Computed values

Q: What does r2SCAN+SOC give for PtCu5 (P4/mmm)?
A: The calculated band gap is 0.00 eV.

Q: What does CAM-B3LYP give for rhombohedral KLiTlP (R3m, rhombohedral)?
A: The calculated band gap is 3.53 eV.

Task: estimate the DFT (LDA) result for alpha-carbon tetrafluoride (C2/c, monoclinic) (+1.5% biaxial strain in the (001) plane, other dimensions held).
Answer: calculated band gap 9.02 eV

In experiments on unstrained AgBi3S5 (C2/m), the band gap is 0.6 eV (polycrystal, 295 K, diffuse reflectance absorption edge).
Q: What does DFT-HSE06 give for AgBi3S5 (C2/m) (-1.5% biaxial strain in the (100) plane)?
A: The calculated band gap is 1.17 eV.

Task: estimate the PBEsol+DMFT result for tetragonal NbFeIr2 (P4/mmm, tetragonal).
Answer: calculated band gap 0.00 eV

Task: estimate the HISS result for orthorhombic CoC4N2H4Cl2 (Cmmm, orthorhombic).
Answer: calculated band gap 2.64 eV

Task: estimate the DFT-r2SCAN result for tetragonal Li10SiP2Se12 (P4_2mc, tetragonal).
Answer: calculated band gap 1.84 eV

Task: estimate the DFT (LDA) result for tetragonal InGa2Se4 (P-42m, tetragonal) (-1.2% biaxial strain in the (100) plane).
Answer: calculated band gap 0.00 eV

Q: What does r2SCANh give for tetragonal CaAg2O4 (I4_1/a, tetragonal)?
A: The calculated band gap is 2.10 eV.

Task: estimate the DFT (LDA) result for monoclinic Cu7Sn3 (C2/m, monoclinic).
Answer: calculated band gap 0.00 eV

Q: What does mBEEF give for Mg4MnSTe4 (I-4)?
A: The calculated band gap is 2.49 eV.

Q: What does HSE06+D3(BJ) give for triclinic C8H6N2O2Te4 (P-1, triclinic)?
A: The calculated band gap is 0.00 eV.